Calculated properties

Compound & Space group & Case & Functional & Remark & Result & experiment \\
\hline
Pt2SnGeSe2 & P21 & - & r2SCAN & - & atomic volume 19.8 Å^3/atom & - \\
Ba$_2$Nb$_5$O$_9$ & P4/mmm & Na$_{Ba}$ center, site fraction 1/4 & HSE06 & - & density of states within about 0.4 eV of the Fermi energy 0.112 states/eV per atom & - \\
PtS2 & Pbca & - & rev-vdW-DF2 & - & atomic volume 20.0 Å^3/atom & PtS2 (P-3m1): volume 18.26 Å³/atom (diffraction) \\
LaGa$_3$Al & I4mm & neutral La$_{Al}$ center, 25 atoms per supercell & r2SCAN & - & density of states within about 0.4 eV of the Fermi energy 0.408 states/eV per atom & - \\
Sr2CaBN3 & P4/mmm & - & PBEsol & - & calculated minimum direct energy gap 0.861 eV & - \\
Cs2RuCl2Br4 & I4/mmm & neutral point defect Cl_Br, 36-atom cell, from the pure elements & MS1 & doubtful: it includes the strain energy of another functional's geometry & formation energy E$_f$ -0.33 eV & - \\
Y$_4$SiSeS$_2$ & P2/m & neutral V$_{Se}$ center, 32 atoms per supercell & HSE06 & - & density of states within about 0.4 eV of the Fermi energy 0.293 states/eV per atom & - \\
La$_2$Cu$_2$Ga & Immm & (100) facet, film thickness 4.3 Å & MACE-MPA-0 (machine-learned potential) & - & surface energy σ 0.86 J/m^2 & - \\
Ta2MoVS8 & Pmm2 & neutral H interstitial, 24-atom cell & rVV10 & - & density of states within about 0.4 eV of the Fermi energy 0.489 states/eV per atom; electron spin polarization in an energy window around E$_F$ -0.74 %; net μ$_{spin}$ per cell 0.394 Bohr magnetons; largest local magnetic moment (spin contribution) 0.148 Bohr magnetons & - \\
SnHfGe$_2$O$_7$ & C2 & neutral V$_{Ge}$ center, pure-element reservoirs, 33-atom supercell & SevenNet-l3i5 (machine-learned potential) & - & formation energy E$_f$ 3.28 eV & - \\
Mg$_3$WO$_6$ & P2$_1$/c & (010) facet, film thickness 10.6 Å & rev-vdW-DF2 & - & E$_{vac}$ − E$_{CBM}$ 3.20 eV & - \\
La$_2$AgP$_2$O & C2/m & Cd$_{Ag}$ center, site fraction 1/6 & r2SCAN & - & substitution energy 0.53 eV & - \\
V$_2$Ru & P$\bar{3}$m1 & (10$\bar{1}$0) facet, film thickness 10.7 Å & r2SCAN & - & workfunction 3.92 eV & - \\
LaAlTe$_2$ & Pm & Bi$_{Te}$ center (next to 1 Al), site fraction 1/12 & r2SCAN & - & cell parameter a 4.510 Å; lattice constant b 4.425 Å; c-axis lattice parameter 6.388 Å; mean distance between the dopant and the closest atom 2.716 Å; change in cell volume per atom 0.383 % & - \\
PtCaH4 & - & thin film exposing the (001) face, about 10 Å thick (on the ordered crystal's own axes), with Cl for the outermost H & r2SCAN & - & calculated energy band gap 0.00 eV & - \\
Sr4NiO6 & R-3c & neutral Sr vacancy (6-fold site), 44-atom cell & PBEsol+U & - & net μ$_{spin}$ per cell 2 Bohr magnetons; largest local magnetic moment (spin contribution) 0.255 Bohr magnetons & - \\
RuCuAl$_4$ & P4/mmm & (101) facet, film thickness 6.7 Å & PET-OMAD-S (machine-learned potential) & - & surface energy σ 1.14 J/m^2 & - \\
LaRuSbO$_6$ & P312 & - & HSE06 & doubtful & m$_e$* 1.96 m₀ & - \\
LaOH & R-3m & Cl substituting for O, 1 in 8 & r2SCAN & - & net μ$_{spin}$ per cell 1 Bohr magnetons; largest local magnetic moment (spin contribution) 0.060 Bohr magnetons & - \\
FePdSb$_4$ & P2$_1$/c & (010) facet, film thickness 12.7 Å & r2SCAN & doubtful: the cells may differ in a second way, such as a distortion that only some of them made, so their differences needn't come from the stated change & surface energy σ 0.62 J/m^2 & - \\
Mo$_2$Se$_3$Te & R3m & neutral V$_{Se}$ center (site 1 of 3), pure-element reservoirs, 24-atom supercell & LDA & doubtful: it includes the strain energy of another functional's geometry & formation energy E$_f$ 3.43 eV & - \\
Pt$_2$Au$_3$Ag$_2$ & C2/m & (001) facet, film thickness 17.0 Å & PBEsol & - & density of states within about 0.2 eV of the Fermi energy 0.475 states/eV per atom & - \\
Ti2Fe2IrRhAl2 & P-4m2 & neutral Ir-on-Al antisite, 32-atom cell, from the pure elements & PBEsol & doubtful & formation energy E$_f$ 2.89 eV & - \\
KGeF$_3$ & - & (100)-oriented slab, approximately 14 Å thick, indexed in the ordered unit cell, with Na on the outermost K sites & r2SCAN & - & calculated energy band gap 3.88 eV & - \\
Au$_2$Al & Fm$\bar{3}$m & (110) facet, film thickness 12.7 Å & r2SCAN & - & workfunction 4.75 eV & - \\
CeRu4Sn6(001) surface & I-42m & 4.9 Å film & N12 & - & calculated energy band gap 0.00 eV & - \\
FrKAg$_2$Te$_2$ & P$\bar{3}$m1 & Cl$_{Te}$ center, site fraction 1/8 & AM05 & doubtful: it includes the strain energy of another functional's geometry & substitution energy 0.51 eV & - \\
Co$_2$NiAl & R3m & (11$\bar{2}$0) facet, film thickness 3.8 Å & r2SCAN & - & net spin moment 1.08 Bohr magnetons per atom & - \\
BaSrSnO$_4$ & Cmcm & Ag$_{Sr}$ center, site fraction 1/6 & PBEsol & - & net μ$_{spin}$ per cell 1 Bohr magnetons; largest local magnetic moment (spin contribution) 0.228 Bohr magnetons & - \\
Ga$_3$AlPAs$_3$ & Pc & Hg$_{Al}$ center, site fraction 1/4 & TM & doubtful: it includes the strain energy of another functional's geometry & substitution energy 1.40 eV & - \\
Y$_2$LuAlO$_6$ & R$\bar{3}$ & neutral V$_{Y}$ center, 30 atoms per supercell & r²SCAN+D3(BJ)-ATM & - & net μ$_{spin}$ per cell 3 Bohr magnetons; largest local magnetic moment (spin contribution) 0.547 Bohr magnetons & - \\
Cs$_2$Cd$_2$SPo$_2$ & C2/m & neutral V$_{Cd}$ center, pure-element reservoirs, 28-atom supercell & HSE06 & doubtful: it includes the strain energy of another functional's geometry & formation energy E$_f$ 3.23 eV & - \\